DFT results

* tetragonal ordered Hf0.5Zr0.5TaSi [I4mm]: PET-MAD-S 1.6 (machine-learned potential) V/N 17.9 Å^3/atom
* tetragonal Sr2ZnO2ClBr [I4mm]: SevenNet-l3i5+D3(BJ) (machine-learned potential) V/N 18.9 Å^3/atom
* orthorhombic NbRh [Cmmm]: r²SCAN V/N 15.7 Å^3/atom [lab value: NbRh (P4/mmm): volume = 15.38 Å³/atom (diffraction)]
* tetragonal TaAlN [P4/nmm]: r2SCAN-L V/N 13.2 Å^3/atom
* BaCaSb [P4/nmm]: SOGGA V/N 35.4 Å^3/atom
* orthorhombic ordered AlP0.5As0.5 [Pmc21], +0.5% [100] uniaxial strain: GFN1-xTB (tight binding) V/N 21.5 Å^3/atom
* monoclinic Ba4AsSe2I [P2/m]: HSE V/N 38.8 Å^3/atom
* rhombohedral CuSiAsTe [R3m]: SevenNet-0 (machine-learned potential) V/N 23.8 Å^3/atom
* Ta2PtAl3 [P63/mmc]: rev-vdW-DF2 V/N 15.5 Å^3/atom
* triclinic NaAgHgGeSSe3 [P1], -1% (010) biaxial strain: PET-OMat-S (machine-learned potential) V/N 27.4 Å^3/atom
* L12 ZrPt3 [Pm-3m], -1.5% (001) biaxial strain: LDA V/N 15.3 Å^3/atom [lab value: unstrained ZrPt3 (Pm-3m): volume = 15.88 Å³/atom (diffraction)]
* hexagonal Ba2CuZnSn2 [P-6m2]: GGA-PBEsol V/N 29.8 Å^3/atom
* orthorhombic MnPd2 [Immm]: GGA-PBEsol (remark: not the ground state) V/N 14.4 Å^3/atom
* Sc6NiRu2Ir3 [C2/m], +3% uniaxial strain along [010]: r²SCAN V/N 16.5 Å^3/atom
* triclinic Nb2TiSnS8 [P-1]: HSE06+D3(BJ) V/N 19.3 Å^3/atom
* orthorhombic HfSc3Ni2 [Fmm2]: GGA-PBEsol V/N 18.1 Å^3/atom
* orthorhombic LaRuC2 [Cmcm]: GGA-PBEsol V/N 13.9 Å^3/atom
* Rb2PdAsP [P21/m], -1.2% biaxial strain in the (001) plane: GGA-PBEsol V/N 28.6 Å^3/atom
* tetragonal SrNiSnN [P4/nmm]: SevenNet-0 (machine-learned potential) V/N 18.6 Å^3/atom
* rhombohedral ordered Ga0.5Al0.5P [R3m], +1.5% (0001) biaxial strain: GGA-PBEsol V/N 20.8 Å^3/atom
* orthorhombic HfTi2Au2NiAl3 [Amm2]: r2SCAN-L V/N 16.4 Å^3/atom
* SnSiS4 [I-4]: PET-OMAD-S (machine-learned potential) V/N 24.8 Å^3/atom
* monoclinic AgSr2LaSe4 [P2/m]: HSE V/N 28.9 Å^3/atom
* Ca6SeTeS4 [C2]: r2SCAN+D3(BJ)-ATM V/N 24.7 Å^3/atom